Computed values

| formula | space group | case | functional | remark | result | experiment |
|---|---|---|---|---|---|---|
| AuCu5I6 | P3m1, #156 | +2% equibiaxial strain in (11-20), other strain components zero | GGA-PBEsol | - | average nearest-neighbor distance 2.631 Å; distance from copper to the closest atom in its first coordination shell 2.609 Å; maximum distance from Cu to its first-shell neighbors 2.637 Å | - |
| Cu5In3 | P-6m2, #187 | - | SevenNet-0 (machine-learned potential) | without LO-TO splitting | highest Γ-point phonon frequency 211 cm-1 | - |
| VGe2Sb | P3m1, #156 | 4 GPa | r2SCAN+D3(BJ) | - | average volume per atom 21 Å³ per atom | - |
| Cu2Al3 | Immm, #71 | - | PBE+D3(BJ) | - | N(E) within ~0.2 eV of E_F 0.349 states/eV per atom | - |
| ordered Li2TiSi0.5Ge0.5O5 | P-4m2, #115 | - | WC | - | hole effective mass m_h* harmonically averaged over directions 1.513 m_e | - |
| ordered Sn0.25Ge0.75S0.5Se0.5 | Pm, #6 | - | GW (G0W0@PBE) | - | calculated E_gap 1.0 eV | - |
| ordered In0.75Ga0.25Te0.375Se0.625 | Pm, #6 | (001) biaxial strain, ε = -1% | HSE06@PBE | - | calculated smallest valence-to-conduction band gap at the same k-point 0.970 eV | - |
| L12 TiZn3 | Pm-3m, #221 | - | DFT-LDA | - | C44 101.5 GPa; ν_H 0.300; polycrystalline longitudinal elastic wave velocity v_l 5.292 km/s; v_t (polycrystal) 2.827 km/s; Debye temperature from elastic constants 394.6 K | - |
| GeSi5N8 | Pm | -1% uniaxial strain along [100] | GGA-PBE | - | effective mass of electrons 0.46 m_e | - |
| Fe3CoPdNi | Amm2 | - | MACE-MPA-0 (machine-learned potential) | - | average volume per atom 12 Å³ per atom | - |
| Heusler Co2MnSi | Fm-3m | - | MACE-MPA-0 (machine-learned potential) | - | polycrystalline longitudinal elastic wave velocity v_l 6.641 km/s; v_t (polycrystal) 3.721 km/s; Debye temperature from elastic constants 554.2 K | Debye temperature = 520 K (calorimetric, low-temperature specific heat) |
| TaNbO5 | Pmn2_1, #31 | - | TPSS | doubtful: it includes the strain energy of another functional's geometry | formation energy from the elements -2.6 eV per atom | - |
| WSe3 | P4/ncc, #130 | - | PBE+D3(BJ) | - | effective mass of electrons 0.33 m_e | - |
| high quartz (SiO2) | - | (10-10) biaxial strain, ε = +1.5% | non-SCC DFTB (tight binding) | without LO-TO splitting | highest Γ-point phonon frequency 1201 cm-1 | unstrained SiO2 (P42/mnm): highest zone-centre phonon = 966.2 cm⁻¹ (Raman) |
| LiPdGaF6 | P-31c, #163 | (0001) biaxial strain, ε = -1% | GGA-PBEsol | - | calculated E_gap 0.0 eV | - |
| NaMnH3 | Pm-3m | +1.5% biaxial strain in the (111) plane | HSE | not the ground state; doubtful: it includes the strain energy of another functional's geometry | E(ε) − E(0) -4.926 meV/atom | - |
| MoSeTe | - | two-dimensional structure, both in-plane lattice constants changed by +3.6% | GGA-PBE | - | E_vac − E_VBM 5.1 eV | - |
| ordered Mg0.5Zn0.5O | Cm, #8 | +3% uniaxial strain parallel to [001] | rigid-ion Morse (force field) | - | average volume per atom 12 Å³ per atom | - |
| ordered BiTe0.5Se0.5 | P3m1, #156 | - | GFN1-xTB (tight binding) | without LO-TO splitting | highest Γ-point phonon frequency 210 cm-1 | - |
| ordered KTa0.5Nb0.5O3 | R3m, #160 | 4 GPa | revPBE | - | calculated E_gap 2.1 eV | KTa0.5Nb0.5O3 (alloy) at ambient pressure: band gap = 3.6 eV |
| rutile (TiO2) | - | - | WC | doubtful | effective mass of electrons 0.83 m_e | TiO2 (anatase, I41/amd): electron mass = 1 m_e (approximate) |
| PbGeSi14 | P-4m2, #115 | - | PET-OMat-S (machine-learned potential) | - | K_0 78 GPa | - |
| Ba2CoB6O12 | R-3 | - | rev-vdW-DF2 | - | total magnetic moment per atom 0.1 Bohr magnetons per atom | - |
| Y3TlZnP4 | P-43m, #215 | (001) biaxial strain, ε = -1.6% | GGA-PBE | - | calculated E_gap 1.0 eV | - |